compound, space group, system, method, remark, result, expt.
tetragonal BaPtSb, I4_1md, neutral Ba vacancy defect (VBa), r²SCAN, -, change of the net moment by a vacancy 0.00 μB, -
triclinic Na26YNb7O32, P1, -, r²SCAN, -, magnetic moment 0.00 μB/atom, -
rhombohedral La2ON, R-3m, -, r²SCAN, -, density 7.19 g/cm³; energy above competing phases -12 meV/atom; cohesive energy 6.25 eV/atom; states at Fermi level 0.30 per eV per atom, -
Ba3WN4, Pbca, C on N's site, "the study of a defect (r2SCAN, against HSE06's band edges)", -, "defect's formation energy in mid-gap, under the growth that favours it 1.74 eV", -
Sc18Co8Ga4GeSi, P4/mmm, -, r²SCAN, -, volume 17.8 Å³/atom, -
orthorhombic ZrGe2, Cmcm, -, HSE, -, calculated band gap 0.00 eV, "band gap = 0 eV (oC12 (ZrSi2), a metal, no gap)"
LaCu3S3, R-3, (2-1-13) surface, r2SCAN+rVV10, -, surface energy 0.56 J/m2, -
(101)-oriented orthorhombic Rh2SnTe surface, Pmn2_1, -, r²SCAN, "on the Te side of (101), nearest to Rh", barrier to splitting gaseous H2 in r2SCAN 0.05 eV; transition-state energy for splitting H2 in r2SCAN 0.05 eV, -
orthorhombic ZrSnSe4, Cmc2_1, -, rev-vdW-DF2, -, volume 26.5 Å³/atom, -
hexagonal NaNbS2, P6_3/mmc, -, r²SCAN, -, volume 17.8 Å³/atom, volume = 17.81 Å³/atom (diffraction)
triclinic LaMoO5, P-1, -, r²SCAN, -, density 5.66 g/cm³; energy above competing phases 103 meV/atom; cohesive energy 5.98 eV/atom, -
Y3BiO6, R-3, -, HSEsol, -, formation energy -3.06 eV/atom, -
hexagonal Sm2BiSb, P6_3/mmc, -, r²SCAN, -, formation energy -1.26 eV/atom, -
Li2SnO3, P3112, -, r²SCAN, -, shear modulus 80 GPa; Young's modulus 198 GPa, -
orthorhombic Cu2CoSiO4, Pmn2_1, -, r2SCAN+U, -, formation energy -1.56 eV/atom, -
cubic W3FeRu2C, Fd-3m, -, r²SCAN, -, calculated band gap 0.00 eV, -
(100)-oriented cubic TaNi4Pb surface, F-43m, -, "the study of a molecule's splitting in DFT (r2SCAN, on a path from the gas that only a learned potential relaxed)", on (100), barrier to splitting gaseous H2S in r2SCAN 0.00 eV, -
tetragonal Bi2MgO4, P4/ncc, without spin polarization, HSE, -, calculated band gap 3.67 eV, -
monoclinic CsSc4Se6, C2/m, -, r²SCAN, -, shear modulus 27 GPa; Young's modulus 68 GPa, -
orthorhombic TaVAl2B8, Pmma, interstitial H (H_{i}), r²SCAN, -, change of the cell's net moment with one H atom added 0.92 μB, -
orthorhombic Sn7Ge3O20, Cmmm, -, r²SCAN, -, magnetic moment 0.00 μB/atom, -
rhombohedral CsNi3FeO8, R-3m, -, r2SCAN+U, -, density 4.03 g/cm³; energy above competing phases 70 meV/atom, -
hexagonal Ga2S3, P6_3cm, -, DD-r2SCANH with spin-orbit coupling, -, excess of the least direct gap over the band gap by DD-r2SCANH 0.00 eV, -
(10-11)-oriented trigonal Li3Hf9N11 surface, P-3m1, -, RPBE, -, adsorption energy of CO by RPBE -2.88 eV, -